DFT results

When C6H3Cl2NO2 in P21/m (under 2 GPa) is calculated with rVV10 (remark: doubtful: two programs disagree under rVV10), the reciprocal of the direction-averaged inverse hole effective mass is 3.236 mₑ. When WTiMo2O8 (tungsten titanium molybdenum oxide) in Cm is calculated with PBEsol+DMFT, the largest local d moment surviving at long times in the paramagnet is 0.635 μ_B, the highest instantaneous on-site magnetic moment of the d electrons is 1.676 μ_B and the mass enhancement factor is 1.720. We ran PBEsol0 on ZrPt2Se6 in C2/m (+2.4% biaxial strain in the (001) plane) and found that its calculated band gap Eg is 1.51 eV. We ran DFT (r2SCAN) on Cu2GeSe3 in Cc and found that its V/N is 21.6 Å³/atom. When it is measured, the volume is 21.48 Å³/atom (293 K, diffraction). When Fe3Co2 in I4/mmm is calculated with MN15-L, the net magnetic moment μ is 2.44 Bohr magnetons per atom. When NbNi2 intermetallic in Fd-3m (biaxial ε∥ = -0.8%, (001) plane) is calculated with DFT (PBEsol), the V/N is 12.4 Å³/atom. When CdGaBiSe (cadmium gallium bismuth selenide) in R3m is calculated with DFT (r2SCAN), the E_f is -0.37 eV/atom. We ran rVV10 on V5CrFe4 intermetallic in P4/mmm (remark: without LO-TO splitting) and found that its highest phonon wavenumber at q = 0 (without LO–TO splitting) is 329 cm^-1. We ran DFT (PBEsol) on In4B3N2As5 in R3m and found that its E_f is 0.21 eV/atom. We ran DFT (PBEsol) on Ta2W3Ti2 in R-3m and found that its D(E) averaged from about 0.2 eV below to about 0.2 eV above EF is 1.194 states/eV per atom, its shear modulus (VRH average) is 69.97 GPa, its polycrystalline Young's modulus (Hill) is 189.8 GPa, its elastic constant C11 is 316.7 GPa, its elastic constant C12 is 161.7 GPa and its elastic constant C13 is 175.0 GPa. We ran DFT (r2SCAN) on SnCd2STe2 in Imm2 (using the SnGe2STe2 cell parameters) and found that its calculated band gap Eg is 0.00 eV. We ran hybrid DFT (HSE06) on Ga4SnSb2Te in Fmm2 (I-42m configuration) and found that its calculated band gap Eg is 0.68 eV. We ran DFT (r2SCAN) on InSnO3 in P-31m (-0.8% biaxial strain in the (0001) plane) and found that its length of lattice vector a is 5.446 Å, its unit-cell edge length c is 6.645 Å, its ρ is 5.478 g/cm^3, its ⟨dNN⟩ is 2.017 Å, its smallest first-neighbour distance of oxygen is 1.981 Å and its distance from O to its farthest first-shell neighbor is 2.160 Å. When Ti4Pd3Au intermetallic in Pm is calculated with MACE-MPA-0 (machine-learned potential) (remark: without LO-TO splitting), the highest phonon wavenumber at q = 0 (without LO–TO splitting) is 211 cm^-1. When SrTaH7 in P21/m (at 6 GPa) is calculated with hybrid DFT (HSE06), the V/N is 8.9 Å³/atom. We ran MEAM (force field) on CoNi3Al4 intermetallic in Pmmm (biaxial ε∥ = +2%, (100) plane) and found that its ΔE vs. the undeformed cell is 5.232 meV per atom and its half-trace of the in-plane stress tensor (compression negative) is 2.945 GPa.